Simulation summary

We ran GGA-PBE on Fe2Co3PtNi2 in R3m and found that its mass density is 10.45 g/cc, its mean nearest-neighbour distance is 2.499 Å, its unit-cell edge length a is 2.579 Å, its c-axis lattice parameter is 49.77 Å, its average nearest-neighbor distance around Co (CN = 12) is 2.551 Å and its average nearest-neighbor distance around Pt (CN = 12) is 2.640 Å.

In the lab, KMgF3 (Pm-3m) shows a density of 3.151 g/cm³ (perovskite, single crystal, 298 K, bulk density) and a = 3.978 Å. We ran GGA-PBE on cubic perovskite KMgF3 in Pm-3m and found that its mass density is 3.007 g/cc, its unit-cell edge length a is 4.051 Å and its average nearest-neighbor distance around Mg (CN = 4) is 2.026 Å.

When Mg2SO in I-42d is calculated with LDA, the mass density is 2.401 g/cc, the mean nearest-neighbour distance is 2.085 Å, the unit-cell edge length a is 8.679 Å, the c-axis lattice parameter is 7.102 Å, the average nearest-neighbor distance around O (CN = 4) is 2.030 Å and the average nearest-neighbor distance around S (CN = 4) is 2.358 Å.

Measurements on SnSe2 (trigonal, P-3m1) find a density of 6.01 g/cm³. When SnSe2 in Fd-3m is calculated with GGA-PBE, the mass density is 5.434 g/cc, the mean nearest-neighbour distance is 2.751 Å, the unit-cell edge length a is 11.06 Å and the average nearest-neighbor distance around Se (CN = 3) is 2.751 Å.

When W2MoPtTe8 in Pm is calculated with r2SCAN+D3(BJ), the mass density is 8.981 g/cc, the mean nearest-neighbour distance is 2.707 Å, the unit-cell edge length a is 6.301 Å, the lattice parameter b is 3.605 Å, the c-axis lattice parameter is 13.74 Å and the lattice angle β of the conventional cell is 95.70 deg.

We ran GGA-PBE on K3RbPd6Te8 in C2 and found that its mass density is 5.399 g/cc, its mean nearest-neighbour distance is 2.910 Å, its unit-cell edge length a is 6.876 Å, its lattice parameter b is 28.16 Å, its c-axis lattice parameter is 6.817 Å and its lattice angle β of the conventional cell is 119.8 deg.

We ran PBE+D3(BJ) on HfSnZrTiS8 in P2/m and found that its mass density is 4.561 g/cc, its mean nearest-neighbour distance is 2.506 Å, its unit-cell edge length a is 6.249 Å, its lattice parameter b is 3.570 Å, its c-axis lattice parameter is 11.31 Å and its lattice angle β of the conventional cell is 90.49 deg.

When BiSb3Se2TeS3 in Cm is calculated with PBE+D3(BJ), the mass density is 6.050 g/cc, the mean nearest-neighbour distance is 2.768 Å, the unit-cell edge length a is 19.00 Å, the lattice parameter b is 4.015 Å, the c-axis lattice parameter is 6.940 Å and the lattice angle β of the conventional cell is 97.48 deg.